Simulation summary

CoMoN₂ [P6̄m2, hexagonal] was studied in r²SCAN, where its maximum local magnetic moment equals 2.33 μB, its magnetisation μ_0M equals 0.00 T and its absolute spin polarisation at the Fermi level equals 0.0 %.

MnF₄ [Pna2₁, orthorhombic] (temperature: 300) was studied in Boltzmann equation in r²SCAN+U, where its r2SCAN+U Boltzmann-transport phonon thermal conductivity anisotropy factor (highest/lowest direction) at T = 300 K equals 1.38, its mean fractional linewidth ⟨Γ/ω⟩ at T = 300 K from the r2SCAN+U phonon Boltzmann equation equals 4.7 % and its proportion of κ_lat due to intermode phonon tunnelling at 300 K (Boltzmann transport, r²SCAN+U) equals 56 %.

SnIrSe [P2₁3, cubic] was studied in the learned potential PET-MAD, at its own relaxed structure and not DFT's, where its equilibrium volume predicted by a machine-learned interatomic potential equals 20.44 Å^3/atom, its formation energy E_f from a purely MLIP-based relaxation equals -0.297 eV per atom and its ΔE_hull from MLFF-only structural relaxation equals 181 meV per atom.

LiRhPd₂Bi₂ [P3̄m1, trigonal] was studied in PBE, where its ρ equals 10.86 g/cm3, its formation energy ΔE_cp relative to the most competing phases equals 87 meV per atom, its cohesive energy per atom equals 3.56 eV per atom and its density of states at the Fermi energy equals 0.53 per eV per atom.

Li₄Sr₃Bi₄ [Immm, orthorhombic] was studied in r²SCAN+rVV10, where its enthalpy of formation equals -0.91 eV per atom.

Within r²SCAN, KTl(CN)₄ [Cmmm, orthorhombic] is found to have a high-frequency dielectric constant ε_∞ of 2.22, a wavenumber of the lowest optical phonon at the Γ point of 23 cm^-1 and a highest zone-centre phonon wavenumber with the longitudinal-optical (LO) correction of 2282 cm^-1.

Within HSE06, Sr₂MgH₆ [P3̄m1, trigonal] is found to have a theoretical minimum direct energy gap of 4.15 eV.

rhombohedral AgBiSe₂ was studied in HSE06, where its theoretical bandgap equals 0.72 eV. When AgBiSe2 (P-3m1) is measured, the band gap is 0.6 eV (at an unstated temperature).

Within r²SCAN+rVV10, Li₅Zn₂Si₂ [P3̄m1, trigonal] is found to have a cell volume per atom of 13.6 Å^3/atom.

Li3Cu2TaO6 [C2/c] was studied in r²SCAN, where its enthalpy of formation equals -1.99 eV per atom.

Within vdW-DF3-opt2, PdZr₂Se₂S₂ [Pm, monoclinic] is found to have an enthalpy of formation of -1.28 eV per atom.

BaSiO3 [Pnma] was studied in r²SCAN+rVV10, where its magnetic moment equals 0.00 Bohr magnetons per atom.

Within r²SCAN+rVV10, Pb₃InS₃Br [P3m1, trigonal] is found to have a magnetic moment of 0.00 Bohr magnetons per atom.

Cd₂Cl₅(CN) [Cm, monoclinic] was studied in r²SCAN+rVV10, where its ρ equals 2.84 g/cm3, its formation energy ΔE_cp relative to the most competing phases equals 449 meV per atom and its cohesive energy per atom equals 2.97 eV per atom.

Na3TmTl4 [Im-3m] was studied in r²SCAN, where its ρ equals 8.54 g/cm3, its formation energy ΔE_cp relative to the most competing phases equals -4 meV per atom and its density of states at the Fermi energy equals 0.40 per eV per atom.

TiSiSe₄ [C2/m, monoclinic] (start: r²SCAN) was studied in G0W0 from r²SCAN, where its smallest direct quasiparticle gap from G0W0 on top of r2SCAN equals 1.38 eV and its energy difference between the lowest direct and fundamental quasiparticle gaps (G₀W₀, r²SCAN starting point) equals 0.03 eV.